crystal & space group & system & method & remark & result & expt. \\
\hline
SnGeSTe & R3m & - & HSE06@PBE & - & theoretical smallest direct gap 0.180 eV & - \\
ZrWN2 (zirconium tungsten nitride) & R-3m & - & GGA-PBE & - & density of states within about 0.2 eV of the Fermi level 0.454 states/eV per atom; mean Fermi velocity 6.317 10⁵ m/s & - \\
Pb2SSe & R-3m & - & HSE & - & theoretical band gap 0.94 eV & PbS0.5Se0.5 (alloy, Fm-3m): band gap 0.33 eV (300 K) \\
Sc4In2AlN7 (scandium indium aluminum nitride) & R3m & - & GGA-PBE & - & theoretical band gap 0.99 eV & - \\
NaMnF3 & Pm-3m & - & GGA-PBE & not the ground state; doubtful: the gap is so narrow that the bands may be inverted & electron effective mass 0.54 electron masses & - \\
AuCuCl2 & P4/mmm & - & SevenNet-l3i5 (machine-learned potential) & doubtful: it relaxed to a cell whose proportions differ from the given one's by over 8% & formation energy -0.04 eV per atom & - \\
WMoS2Te2 & P3m1 & +6.75% shear strain between [1-100] and [0001] & PBE+D3(BJ) & - & mean distance to the nearest neighbour 2.541 Å; shortest distance from S to its first shell of neighbours 2.418 Å; longest distance from S to its first shell of neighbours 2.439 Å & - \\
Cu2SiO3 & Cmc21 & - & SevenNet-l3i5 (machine-learned potential) & without LO-TO splitting & highest zone-center phonon 1021 cm⁻¹ & - \\
MoVSn2Se8 (molybdenum vanadium tin selenide) & P2/m & - & r2SCAN+rVV10 & - & density of states within about 0.4 eV of the Fermi level 0.535 states/eV per atom & - \\
La2TiNiS6 (lanthanum titanium nickel sulfide) & Fm-3m & - & GGA-PBEsol & - & volume 19.1 Å³ per atom & - \\
MgSiPAs & R3m & (0001) plane strained biaxially by +1.5% & GGA-PBEsol & - & lattice constant a 3.953 Å; lattice constant c 20.10 Å; density 2.900 g/cm³; mean distance to the nearest neighbour 2.360 Å; shortest distance from P to its first shell of neighbours 2.438 Å; longest distance from P to its first shell of neighbours 2.584 Å & - \\
CaMg2As2 & P-3m1 & - & r2SCAN+D4 & - & electron effective mass 0.39 electron masses & - \\
Sr2NbSnO6 (strontium niobium tin oxide) & P4/mmm & - & SevenNet-l3i5 (machine-learned potential) & - & formation energy -2.46 eV per atom & - \\
Nb3VO8 & Cmmm & +1.2% uniaxial strain along [001] & GGA-PBEsol & - & density of states within about 0.4 eV of the Fermi level 0.487 states/eV per atom; spin polarisation near the Fermi level 29.41 %; largest spin moment on one atom 1.881 μB; energy relative to the unstrained cell 1.010 meV/atom; uniaxial stress, positive in tension 2.689 GPa & - \\
Ag2Ba2CS & P-6m2 & - & HSE & - & theoretical band gap 0.00 eV & - \\
SiGe & P3m1 & (0001) plane strained biaxially by -0.8% & Tersoff (force field) & - & lowest optical phonon at the zone centre (negative if imaginary) 79.82 cm⁻¹ & - \\
Ca5As3H & P63/mcm & (0001) plane strained biaxially by +1% & B3LYP & - & theoretical band gap 1.52 eV & - \\
V2O5 & Pmmn & -1% uniaxial strain along [100] & DFT-LDA & - & volume 11.6 Å³ per atom & unstrained V2O5 (Pmmn): volume 12.91 Å³/atom (diffraction) \\
rock-salt KCl & Fm-3m & - & PET-MAD-S 1.6+D3(BJ) (machine-learned potential) & - & volume 30.3 Å³ per atom & volume 31.15 Å³/atom (diffraction) \\
Ti-Mo-Co compound Ti2Mo4Co7 & R3m & - & MACE-MPA-0 (machine-learned potential) & - & formation energy -0.13 eV per atom & - \\
Hg2Cd2STe3 & Pm & ε_biax = +2.4% in the (100) plane, all other strains zero & PBE+D3(BJ) & - & energy relative to the unstrained cell 9.445 meV/atom; mean in-plane stress, positive in tension 1.944 GPa & - \\
Li4YNbN4 & P2/m & - & GGA-PBEsol & - & hole mass (harmonic mean over directions) 0.488 m_e & - \\
SnGeSi2O8 & Cmm2 & - & SevenNet-l3i5 (machine-learned potential) & - & shear modulus (Hill average) 136.4 GPa; Young's modulus (Hill average) 340.2 GPa & - \\
Hf2ZrC2N & P-3m1 & - & MACE-MPA-0 (machine-learned potential) & - & lowest optical phonon at the zone centre (negative if imaginary) 91.13 cm⁻¹ & - \\